Relaxed structures from a DFT study of W on Ge's site in GeSi (F-43m); ordered model

They can include metastable forms, forms that only their symmetry keeps from distorting, and reference structures, such as a clean host or a free molecule. Many lattices were held, and may come from another functional.

A supercell with the defect (31 Ge, 32 Si and 1 W atoms, charge -2), relaxed in r2SCAN:
64
Lattice="0 11.1066 0 -11.1066 0 0 0 0 11.1066" pbc="T T T"
Ge -5.553 0.001 0
W 0 0.001 0
Ge -8.329 2.778 0.013
Ge -5.553 5.554 0
Ge 0 5.554 0
Ge -2.778 8.33 0.013
Si -9.736 1.371 1.37
Si -4.159 1.388 1.387
Si -6.936 4.171 1.381
Si -1.388 4.159 1.387
Si -9.719 6.948 1.387
Si -4.17 6.937 1.381
Si -6.948 9.72 1.387
Si -1.371 9.737 1.37
Ge -8.329 0.014 2.778
Ge -11.093 2.778 2.777
Ge -5.553 2.773 2.772
Ge -8.334 5.554 2.772
Ge -2.772 5.554 2.772
Ge -5.553 8.335 2.772
Ge -0.013 8.33 2.778
Ge -2.778 11.094 2.777
Si -6.936 1.382 4.17
Si -1.388 1.388 4.159
Si -9.725 4.171 4.17
Si -4.162 4.163 4.162
Si -6.944 6.945 4.162
Si -1.382 6.937 4.17
Si -9.719 9.72 4.159
Si -4.17 9.726 4.17
Ge -5.553 0.001 5.553
Ge 0 0.001 5.553
Ge -8.334 2.773 5.553
Ge -2.773 2.773 5.553
Ge -5.553 5.554 5.553
Ge 0 5.554 5.553
Ge -8.334 8.335 5.553
Ge -2.773 8.335 5.553
Si -9.719 1.388 6.948
Si -4.17 1.382 6.936
Si -6.944 4.163 6.944
Si -1.382 4.171 6.936
Si -9.725 6.937 6.936
Si -4.162 6.945 6.944
Si -6.936 9.726 6.936
Si -1.388 9.72 6.948
Ge -2.778 0.014 8.329
Ge -5.553 2.773 8.334
Ge -0.013 2.778 8.329
Ge -8.334 5.554 8.334
Ge -2.773 5.554 8.334
Ge -11.093 8.33 8.329
Ge -5.553 8.335 8.334
Ge -8.329 11.094 8.329
Si -6.948 1.388 9.719
Si -1.371 1.371 9.736
Si -9.719 4.159 9.719
Si -4.17 4.171 9.725
Si -6.936 6.937 9.725
Si -1.388 6.948 9.719
Si -9.736 9.737 9.736
Si -4.159 9.72 9.719
Ge -2.778 2.778 11.093
Ge -8.329 8.33 11.093

A supercell with the defect (107 Ge, 108 Si and 1 W atoms, charge -2), relaxed in r2SCAN:
216
Lattice="0 16.6599 0 -16.6599 0 0 0 0 16.6599" pbc="T T T"
Ge -11.117 0 0
Ge -5.543 0 0
W 0 0 0
Ge -13.881 2.779 0.012
Ge -8.33 2.775 0
Ge 0 5.543 0
Ge -11.099 5.56 0.002
Ge -13.884 8.33 0
Ge -8.33 8.33 0
Ge -2.775 8.33 0
Ge -5.56 11.1 0.002
Ge 0 11.117 0
Ge -8.33 13.885 0
Ge -2.778 13.882 0.012
Si -15.288 1.372 1.373
Si -9.724 1.386 1.387
Si -4.155 1.388 1.388
Si -12.488 4.172 1.379
Si -6.94 4.164 1.389
Si -1.388 4.154 1.388
Si -15.274 6.936 1.387
Si -9.715 6.945 1.388
Si -4.165 6.94 1.389
Si -12.496 9.719 1.389
Si -6.946 9.714 1.388
Si -1.387 9.723 1.387
Si -15.272 12.505 1.388
Si -9.72 12.495 1.389
Si -4.172 12.488 1.379
Si -12.506 15.271 1.388
Si -6.937 15.273 1.387
Si -1.373 15.287 1.373
Ge -13.881 0.013 2.778
Ge -8.33 0 2.775
Ge -16.647 2.779 2.778
Ge -11.112 2.776 2.776
Ge -5.547 2.771 2.77
Ge -13.883 5.548 2.776
Ge -2.77 5.548 2.77
Ge -8.33 5.553 2.775
Ge -11.107 8.33 2.775
Ge -5.552 8.331 2.775
Ge 0 8.33 2.775
Ge -13.889 11.113 2.77
Ge -8.329 11.108 2.775
Ge -2.776 11.112 2.776
Ge -11.112 13.889 2.77
Ge -5.548 13.884 2.776
Ge -0.012 13.882 2.778
Ge -2.778 16.647 2.778
Si -12.488 1.378 4.172
Si -6.94 1.389 4.165
Si -1.388 1.388 4.155
Si -15.282 4.172 4.172
Si -9.721 4.162 4.163
Si -4.162 4.161 4.162
Si -12.498 6.939 4.163
Si -6.941 6.94 4.164
Si -1.389 6.94 4.165
Si -15.271 9.719 4.165
Si -9.72 9.719 4.164
Si -4.163 9.72 4.163
Si -12.498 12.498 4.162
Si -6.94 12.497 4.163
Si -1.379 12.488 4.172
Si -15.272 15.271 4.155
Si -9.72 15.271 4.165
Si -4.172 15.281 4.172
Ge 0 0 5.543
Ge -13.883 2.776 5.548
Ge -2.77 2.771 5.547
Ge -13.889 13.889 5.547
Ge -2.776 13.884 5.548
Ge -11.099 0.003 5.56
Ge -8.33 2.776 5.552
Ge -16.657 5.56 5.56
Ge -11.108 5.552 5.551
Ge -5.55 5.551 5.55
Ge -13.884 8.33 5.552
Ge -8.33 8.33 5.552
Ge -2.775 8.331 5.552
Ge -11.109 11.11 5.55
Ge -5.551 11.109 5.551
Ge -0.002 11.1 5.56
Ge -8.329 13.885 5.552
Ge -5.56 16.658 5.56
Si -15.274 1.386 6.937
Si -9.715 1.387 6.945
Si -4.165 1.389 6.94
Si -12.498 4.162 6.94
Si -6.941 4.163 6.941
Si -1.389 4.164 6.94
Si -15.273 6.945 6.945
Si -9.72 6.94 6.941
Si -4.164 6.94 6.941
Si -12.496 9.719 6.941
Si -6.941 9.719 6.941
Si -1.388 9.714 6.945
Si -15.271 12.495 6.94
Si -9.72 12.496 6.941
Si -4.163 12.497 6.94
Si -12.496 15.271 6.94
Si -6.946 15.272 6.945
Si -1.387 15.273 6.937
Ge -13.884 0 8.33
Ge -8.33 0 8.33
Ge -2.775 0 8.33
Ge -11.107 2.776 8.329
Ge -5.552 2.776 8.33
Ge 0 2.775 8.33
Ge -13.884 5.553 8.329
Ge -8.33 5.552 8.33
Ge -2.775 5.553 8.33
Ge -11.108 8.33 8.33
Ge -5.552 8.33 8.33
Ge 0 8.33 8.33
Ge -13.884 11.108 8.33
Ge -8.33 11.108 8.33
Ge -2.775 11.108 8.329
Ge -11.107 13.885 8.33
Ge -5.552 13.885 8.329
Ge 0 13.885 8.33
Si -12.496 1.389 9.72
Si -6.946 1.387 9.715
Si -1.387 1.386 9.724
Si -15.271 4.164 9.72
Si -9.72 4.163 9.72
Si -4.163 4.162 9.721
Si -12.496 6.94 9.72
Si -6.941 6.94 9.72
Si -1.388 6.945 9.715
Si -15.273 9.714 9.715
Si -9.72 9.719 9.72
Si -4.164 9.719 9.72
Si -12.498 12.497 9.721
Si -6.941 12.496 9.72
Si -1.389 12.495 9.72
Si -15.274 15.273 9.724
Si -9.715 15.272 9.715
Si -4.165 15.271 9.72
Ge -5.56 0.003 11.099
Ge 0 0 11.117
Ge -13.889 2.771 11.112
Ge -8.329 2.776 11.107
Ge -2.776 2.776 11.112
Ge -11.109 5.551 11.109
Ge -5.551 5.552 11.108
Ge -0.002 5.56 11.099
Ge -13.884 8.331 11.107
Ge -8.33 8.33 11.108
Ge -2.775 8.33 11.107
Ge -16.657 11.1 11.099
Ge -11.108 11.109 11.108
Ge -5.55 11.11 11.109
Ge -13.883 13.884 11.112
Ge -8.33 13.885 11.107
Ge -2.77 13.889 11.112
Ge -11.099 16.658 11.099
Si -15.272 1.388 12.506
Si -9.72 1.389 12.496
Si -4.172 1.378 12.488
Si -12.498 4.161 12.498
Si -6.94 4.162 12.498
Si -1.379 4.172 12.488
Si -15.271 6.94 12.496
Si -9.72 6.94 12.496
Si -4.163 6.939 12.498
Si -12.498 9.72 12.498
Si -6.941 9.719 12.496
Si -1.389 9.719 12.496
Si -15.282 12.488 12.488
Si -9.721 12.497 12.498
Si -4.162 12.498 12.498
Si -12.488 15.281 12.488
Si -6.94 15.271 12.496
Si -1.388 15.271 12.506
Ge -8.33 0 13.884
Ge -2.778 0.013 13.881
Ge -11.112 2.771 13.889
Ge -5.548 2.776 13.883
Ge -0.012 2.779 13.881
Ge -13.889 5.548 13.889
Ge -2.776 5.548 13.883
Ge -8.329 5.553 13.884
Ge -11.107 8.331 13.884
Ge -5.552 8.33 13.884
Ge 0 8.33 13.884
Ge -13.883 11.112 13.883
Ge -8.33 11.108 13.884
Ge -2.77 11.113 13.889
Ge -16.647 13.882 13.881
Ge -11.112 13.884 13.883
Ge -5.547 13.889 13.889
Ge -13.881 16.647 13.881
Si -12.506 1.388 15.272
Si -6.937 1.386 15.274
Si -1.373 1.372 15.288
Si -15.272 4.154 15.272
Si -9.72 4.164 15.271
Si -4.172 4.172 15.282
Si -12.496 6.94 15.271
Si -6.946 6.945 15.273
Si -1.387 6.936 15.274
Si -15.274 9.723 15.274
Si -9.715 9.714 15.273
Si -4.165 9.719 15.271
Si -12.488 12.488 15.282
Si -6.94 12.495 15.271
Si -1.388 12.505 15.272
Si -15.288 15.287 15.288
Si -9.724 15.273 15.274
Si -4.155 15.271 15.272
Ge -2.778 2.779 16.647
Ge -13.881 13.882 16.647
Ge -5.56 5.56 16.657
Ge -11.099 11.1 16.657

A supercell with the defect (31 Ge, 32 Si and 1 W atoms, charge -2), relaxed in HSE06 with r2SCAN's correction to the forces for the k-mesh:
64
Lattice="0 11.0927 0 -11.0927 0 0 0 0 11.0927" pbc="T T T"
Ge -5.546 0.001 -0.001
W -0.001 0 0
Ge -8.318 2.775 0.014
Ge -5.546 5.547 0
Ge 0.001 5.547 -0.001
Ge -2.774 8.319 0.014
Si -9.725 1.368 1.367
Si -4.153 1.385 1.386
Si -6.928 4.164 1.38
Si -1.387 4.152 1.387
Si -9.708 6.94 1.386
Si -4.166 6.927 1.38
Si -6.941 9.706 1.387
Si -1.371 9.722 1.371
Ge -8.318 0.015 2.773
Ge -11.078 2.774 2.773
Ge -5.545 2.77 2.768
Ge -8.323 5.547 2.768
Ge -2.768 5.547 2.768
Ge -5.545 8.325 2.768
Ge -0.014 8.319 2.774
Ge -2.774 11.079 2.774
Si -6.928 1.38 4.166
Si -1.386 1.385 4.153
Si -9.713 4.164 4.165
Si -4.158 4.157 4.158
Si -6.936 6.935 4.158
Si -1.38 6.927 4.166
Si -9.708 9.707 4.153
Si -4.166 9.713 4.166
Ge -5.546 0 5.546
Ge 0.001 0.001 5.546
Ge -8.323 2.769 5.546
Ge -2.768 2.77 5.545
Ge -5.546 5.547 5.546
Ge 0.001 5.547 5.546
Ge -8.323 8.325 5.545
Ge -2.768 8.325 5.545
Si -9.708 1.385 6.941
Si -4.165 1.38 6.928
Si -6.937 4.156 6.936
Si -1.38 4.164 6.928
Si -9.713 6.927 6.928
Si -4.158 6.935 6.936
Si -6.928 9.713 6.928
Si -1.387 9.706 6.941
Ge -2.773 0.015 8.318
Ge -5.546 2.769 8.323
Ge -0.014 2.775 8.318
Ge -8.323 5.547 8.323
Ge -2.768 5.547 8.323
Ge -11.078 8.319 8.318
Ge -5.545 8.325 8.323
Ge -8.318 11.079 8.318
Si -6.941 1.385 9.708
Si -1.367 1.368 9.725
Si -9.708 4.152 9.708
Si -4.166 4.164 9.713
Si -6.928 6.927 9.713
Si -1.386 6.94 9.708
Si -9.725 9.725 9.725
Si -4.153 9.707 9.708
Ge -2.773 2.775 11.078
Ge -8.318 8.319 11.078

A supercell with the defect (31 Ge, 32 Si and 1 W atoms, charge -2), relaxed in PBEsol with r2SCAN's correction to the forces for the k-mesh:
64
Lattice="0 11.1205 0 -11.1205 0 0 0 0 11.1205" pbc="T T T"
W -0.001 -0.001 0.001
Ge -8.34 2.781 0.013
Ge -5.559 5.561 0.001
Ge -2.778 8.342 0.01
Si -9.753 1.367 1.369
Si -4.165 1.388 1.39
Si -6.946 4.175 1.385
Si -1.389 4.164 1.389
Si -4.175 6.946 1.384
Si -9.732 6.955 1.389
Si -6.956 9.732 1.389
Si -1.368 9.753 1.368
Ge -8.34 0.012 2.778
Ge -11.109 2.78 2.778
Ge -5.56 2.776 2.776
Ge -8.344 5.561 2.775
Ge -2.775 5.561 2.775
Ge -5.56 8.346 2.775
Ge -0.01 8.342 2.778
Ge -2.778 11.11 2.778
Si -6.946 1.383 4.177
Si -1.389 1.388 4.165
Si -9.738 4.174 4.177
Si -4.168 4.167 4.168
Si -1.384 6.946 4.175
Si -6.953 6.952 4.168
Si -9.732 9.731 4.165
Si -4.175 9.736 4.175
Ge -11.119 0.001 5.559
Ge -5.559 -0.001 5.559
Ge -8.344 2.777 5.561
Ge -2.775 2.776 5.56
Ge -5.56 5.561 5.56
Ge -0.001 5.561 5.559
Ge -8.344 8.345 5.56
Ge -2.775 8.346 5.56
Si -4.177 1.383 6.946
Si -1.386 4.175 6.946
Si -9.737 6.944 6.946
Si -6.946 9.735 6.946
Si -9.733 1.388 6.958
Si -6.953 4.167 6.953
Si -4.168 6.952 6.953
Si -1.389 9.732 6.956
Ge -2.778 0.012 8.34
Ge -5.561 2.777 8.344
Ge -0.013 2.781 8.34
Ge -8.344 5.56 8.344
Ge -2.775 5.561 8.345
Ge -11.108 8.342 8.34
Ge -5.56 8.345 8.345
Ge -8.34 11.108 8.34
Si -6.957 1.388 9.733
Si -9.733 4.163 9.733
Si -4.177 4.174 9.737
Si -6.946 6.944 9.737
Si -1.389 6.955 9.732
Si -4.165 9.731 9.732
Si -1.37 1.367 9.753
Si -9.753 9.751 9.753
Ge -5.559 0.001 11.119
Ge -2.778 2.781 11.108
Ge -11.119 5.561 11.119
Ge -8.34 8.342 11.109
